Computed values

CaSi$_3$ (I4/mmm), Si-site Al ($\mathrm{Al_{Si}}$) (site 2 of 2), 1 in 48 by HSE12 => density of states within about 0.4 eV of the Fermi level 0.263 states/eV per atom
SiGe$_3$N$_4$O$_2$ (P1), neutral O monovacancy ($\mathrm{V_{O}}$) (next to 2 Ge), 30-atom cell, from the pure elements by r²SCAN => defect formation energy 3.48 eV
NiCo$_7$Ru$_4$ (P3m1), Ru-site Cu ($\mathrm{Cu_{Ru}}$) (site 3 of 4), 25% Cu by r²SCAN => lattice constant a 2.568 Å, lattice constant c 24.59 Å, mean distance from the doped site to its 12 nearest neighbours 2.589 Å, change in volume per atom -1.417 %
Ni$_4$CoFeS$_8$ (I$\bar{4}$m2) by HSE06 => density of states within about 0.4 eV of the Fermi level 0.315 states/eV per atom
Ag1 Al2 Cu1 Te4 (I-42m, No. 121), (100)-oriented surface, 6.1 Å thick film by N12 => electron affinity 3.94 eV
Ta2W3Mo3 (Pmm2), neutral Ta vacancy (next to 4 Mo, 4 Ta and 6 W), 32-atom cell by r²SCAN => density of states within about 0.4 eV of the Fermi level 0.543 states/eV per atom
GaAl2B2P4N (Imm2) by PET-MAD-S 1.6 (machine-learned potential) => volume 14.7 Å³ per atom
Au$_8$Pd$_4$Ca (C2/m), neutral antisite Ca on the Pd sublattice ($\mathrm{Ca_{Pd}}$), 26-atom cell, from the pure elements by SevenNet-l3i5 (machine-learned potential) => defect formation energy -0.97 eV
SnZrS$_4$ (Pmn2$_1$), nanosheet, 1 layer by r²SCAN+rVV10 => electron affinity 6.27 eV
Ti$_3$W$_2$Hf$_3$Si$_8$ (Pm), Si-site Ga ($\mathrm{Ga_{Si}}$) (site 8 of 8), 1 in 16 by PBEsol => substitution energy 0.19 eV
SnAg$_5$Sc$_6$, film, in (001) orientation,, about 7 Å thick ({110} on the underlying cubic axes), with Cd for the outermost Ag by HSEsol => theoretical band gap 0.00 eV
WCu$_2$O$_4$ (P$\bar{1}$) by r²SCAN => theoretical widest gap near the Fermi level 1.293 eV, theoretical gap between filled and empty levels 1.293 eV [experiment: WCu2O4 (P1): band gap 1.97 eV (powder, diffuse reflectance)]
alpha-W$_2$La$_2$O$_9$, W-site Cd ($\mathrm{Cd_{W}}$) (6-fold site), 1 in 4 by HSE06 => theoretical widest gap near the Fermi level 1.954 eV, theoretical gap between filled and empty levels 1.954 eV, net spin moment of the cell 4 μB, largest spin moment on one atom 0.890 μB
Y2Ag2ZrTiS8 (C2/m) by PET-OMat-S (machine-learned potential) => energy of formation -1.38 eV per atom
Ca7Mg2SN5 (P1), middle pair by PBEsol (remark: doubtful: the reference from which the result counts may be unsound) => interaction energy of the pair (negative for attraction) 0.351 eV
SrAg2S2 (P-3m1), (0001) surface, 13.8 Å film by PBEsol => electron affinity 3.93 eV